zinc-blende AlN; GW (G0W0@r2SCAN); computed smallest direct gap 6.188 eV [experiment: AlN (F-43m): smallest direct gap 5.93 eV (film, spectroscopic ellipsometry)]
PH4Br (P4/nmm, No. 129), [100], [001] shear strain component = +4.5%; rVV10; computed smallest direct gap 4.060 eV
Na2HfCl2Br4 (C2/m, No. 12), in the In2HfCl2Br4 lattice; hybrid DFT (HSE06); computed smallest direct gap 4.426 eV
Sn4SiS4Se6 (P3m1, No. 156); HSE06+D3(BJ); computed smallest direct gap 1.442 eV
KP3 (I4/mcm, No. 140); hybrid DFT (HSE06); computed smallest direct gap 1.837 eV
MnPtO3 (R-3, No. 148); RS-DDH; computed smallest direct gap 2.132 eV; maximum local spin moment 4.456 Bohr magnetons
ordered Mg0.8Zn0.2Se (R3m, No. 160); hybrid DFT (HSE06); computed smallest direct gap 2.978 eV
SrMoO4 (C2/c, No. 15); DD-PBE0; computed smallest direct gap 5.340 eV
Ca2LaTaO6 (R-3, No. 148), at 5 GPa; DFT (PBEsol); computed smallest direct gap 4.046 eV
InGa3P3Sb (Pm, No. 6); SCAN (remark: doubtful: the gap is so narrow that the bands may be crossed or inverted); computed smallest direct gap 0.107 eV
Al5Sb3Te3 (Pmm2, No. 25); hybrid DFT (HSE06); computed smallest direct gap 1.596 eV
SnHgS2 (R3m, No. 160); ωB97X; computed smallest direct gap 5.339 eV
BaZrN2 (P4/nmm, No. 129); RS-DDH; computed smallest direct gap 2.189 eV [experiment: smallest direct gap 1.99 eV (298 K, diffuse reflectance)]
NaIn2ClBr2 (I4/mmm, No. 139); GW (G0W0@r2SCAN); computed smallest direct gap 3.061 eV
AlB4N5 (I-4, No. 82); TM; computed smallest direct gap 4.610 eV
BaCaCdSe3 (Cmcm, No. 63); DFT (PBEsol); computed smallest direct gap 1.774 eV